Calculated properties

[PBEsol] In4AlPAs4 (R3m), -3% uniaxial strain along [11-20], other dimensions held (remark: without LO-TO splitting): highest zone-center phonon frequency = 362 cm⁻¹
[EAM (force field)] TiPdNiAu (I-4m2) (remark: without LO-TO splitting): highest zone-center phonon frequency = 242 cm⁻¹
[PET-MAD-S 1.6 (machine-learned potential)] In3GaAl3As7 (R3m) (remark: without LO-TO splitting): highest zone-center phonon frequency = 375 cm⁻¹
[HSE06] Sr₅BaSSe₃Te₂ (Cm), -2.4% [100] uniaxial strain, lateral dimensions fixed (remark: without LO-TO splitting): highest zone-center phonon frequency = 191 cm⁻¹
[HSE06] InGeSb (P213), on the lattice of AuGeSb (remark: without LO-TO splitting): highest zone-center phonon frequency = 235 cm⁻¹
[r2SCAN] AgTi₃ (Pm3̄n), (001) in-plane biaxial strain of -3% (remark: without LO-TO splitting): highest zone-center phonon frequency = 317 cm⁻¹
[PET-OMat-S+D3(BJ) (machine-learned potential)] PtSn₃S₆Se₂ (P3m1) (remark: without LO-TO splitting): highest zone-center phonon frequency = 349 cm⁻¹
[PET-MAD-S 1.6 (machine-learned potential)] NbAs (niobium arsenide) (I4₁md) (remark: without LO-TO splitting): highest zone-center phonon frequency = 270 cm⁻¹ [observed: highest zone-centre phonon 268 cm⁻¹ (at room temperature, by Raman spectroscopy, on a single crystal)]
[HSE06] RbF₂ (I4/mmm), lattice fixed to that of CsF₂ (remark: without LO-TO splitting): highest zone-center phonon frequency = 439 cm⁻¹
[PBEsol] BiHgNa₂ (Cmcm), lattice fixed to that of Na₂AuBi (remark: without LO-TO splitting): highest zone-center phonon frequency = 189 cm⁻¹
[r2SCAN+D3(BJ)] CuF₃ (copper(III) fluoride) (C2/m) (remark: without LO-TO splitting): highest zone-center phonon frequency = 518 cm⁻¹
[r2SCAN] TiAg₂CdS₄ (I4̄), lattice fixed to that of MgAg₂TiS₄ (remark: without LO-TO splitting): highest zone-center phonon frequency = 414 cm⁻¹